compound; space group; system; theory; remark; result; measured
Cd2SiTe4; I-42m; -; PET-MAD-S 1.6+D3(BJ) (machine-learned potential); -; "elastic tensor component C44 19.56 GPa; Poisson's ratio νH in the Hill approximation 0.316; polycrystalline longitudinal sound velocity 2.822 km/s; polycrystalline transverse sound velocity 1.464 km/s; Debye temperature from elastic wave velocities 150.8 K"; -
intermetallic Nb₈Ag; #139; -0.5% biaxial strain in the (001) plane; HSE06; -; "density of states within about 0.2 eV of the Fermi energy 0.761 states/eV per atom; strain energy 0.658 meV/atom; average in-plane stress (tensile positive) -1.221 GPa"; -
intermetallic Fe₃PtNi₂; #156; -; r²SCAN; -; atomic volume 12.3 Å³ per atom; -
rock-salt MgSe; Fm-3m; -; PET-OMAD-S+D3(BJ) (machine-learned potential); -; "average lattice thermal conductivity at room temperature 14.20 W m-1 K-1; isotropic average of the lattice thermal conductivity tensor at room temperature in the absence of isotopic disorder 14.80 W m-1 K-1"; -
titanium molybdenum germanide (TiMoGe); #59; -; HSE06; -; theoretical band gap 0.00 eV; -
cesium barium strontium chloride (Cs₂BaSrCl₆); #83; -; HSE06; -; atomic volume 38.4 Å³ per atom; -
Fr₂MnI₂Cl₄; #139; -; HSE06; -; theoretical band gap 1.07 eV; -
lanthanum aluminum silicide (LaAlSi); #187; -; PBEsol; without LO-TO splitting; top zone-centre optical mode 418 cm⁻¹; LaAlSi (body-centered tetragonal, LaPtGe-type, I41md): highest zone-centre phonon 422 cm⁻¹ (single crystal, 300 K, polarized Raman spectroscopy)